Comparing methods with experiment: Curie-Weiss temperature

MnSb2O6 (P-31m). In the lab it is -17 K (metastable trigonal P31m, approximate, fit over 200-300 K, Curie-Weiss fit). Calculations give -19 K with r2SCAN+U.

h-YMnO3 (P63cm). Experiment gives -417 K (fitted from 300 to 400 K, by magnetic susceptibility, on a polycrystal), -475 K (hexagonal), -602 K (hexagonal, single crystal, after strong-gravity treatment at 400 C, SQUID magnetometry) and -708 K (hexagonal, single crystal, SQUID magnetometry). Calculations give -89 K with r2SCAN+U.

Eu3S4 (I-43d). Experiment gives 15 K (magnetic susceptibility). Calculations give 297 K with r2SCAN+U.

EuFe2P2 (I4/mmm). In the lab it is 39 K. Calculations give -232 K with r2SCAN+U.